Simulation summary

Within r2SCAN meta-GGA, Pr3Cu4Si4 (Immm) is found to have an atomic volume of 18.8 Å³ per atom.
CaMgAl (Cmcm, no. 63) was studied in r2SCAN meta-GGA, where its atomic volume equals 24.3 Å³ per atom.
InBi (F-43m) was studied in DFT (PBEsol), where its atomic volume equals 37.9 Å³ per atom. Measurements on InBi (P4/nmm) find a volume of 29.88 Å³/atom (diffraction).
Ta4Mo (I4/m) was studied in r2SCAN meta-GGA, where its atomic volume equals 17.5 Å³ per atom.
Gd2Ti2O5S2 (I4/mmm) was studied in r2SCAN meta-GGA, where its atomic volume equals 15.1 Å³ per atom.
HfSe2S (P21/m, no. 11) was studied in r2SCAN meta-GGA, where its atomic volume equals 23.2 Å³ per atom.
Within HSE06+D3, CuCd2GaTe4 (I-42m, no. 121) is found to have an atomic volume of 29.7 Å³ per atom.
Tl8S3Cl2 (C2/m, no. 12) was studied in r2SCAN+rVV10, where its atomic volume equals 30.6 Å³ per atom.
Within r2SCAN+rVV10, AgPS3 (C2/m) is found to have an atomic volume of 21.0 Å³ per atom. In experiments on it, the volume is 21.13 Å³/atom (diffraction).
K2Si4O9 (P63/m) was studied in r2SCAN meta-GGA, where its atomic volume equals 12.0 Å³ per atom. In the lab, K2Si4O9 (P63/m) shows a volume of 12.00 Å³/atom (diffraction).
Within r2SCAN+rVV10, HoTi6Sn4 (R-3m, no. 166) is found to have an atomic volume of 19.9 Å³ per atom.
Within r2SCAN meta-GGA, SrGe2 (I41/amd) is found to have an atomic volume of 25.4 Å³ per atom. Experiment gives SrGe2 (P-3m1) a volume of 25.11 Å³/atom (diffraction).
ThOs2Si2 (I4/mmm) was studied in rev-vdW-DF2, where its atomic volume equals 17.4 Å³ per atom.
CaAg4Al (Cmmm) was studied in revTPSS, where its atomic volume equals 19.6 Å³ per atom.
Within r2SCAN+rVV10, TlLa4Te3 (I4/mmm, no. 139) is found to have an atomic volume of 34.1 Å³ per atom.
Within r2SCAN meta-GGA, YHf2N2 (Immm, no. 71) is found to have an atomic volume of 15.4 Å³ per atom.
Within HSEsol, chalcopyrite BeSnAs2 (I-42d, no. 122) is found to have an atomic volume of 21.6 Å³ per atom.
Mg4HgS5 (C2/m, no. 12) was studied in r2SCAN+rVV10, where its atomic volume equals 18.8 Å³ per atom.
Within r2SCAN meta-GGA, YTaC2 (R-3m, no. 166) is found to have an atomic volume of 13.2 Å³ per atom.
Zn2TeS (P-4m2) was studied in r2SCAN+rVV10, where its atomic volume equals 23.5 Å³ per atom.
PbSc2Te4 (Pnma, no. 62) was studied in r2SCAN+rVV10, where its atomic volume equals 30.5 Å³ per atom.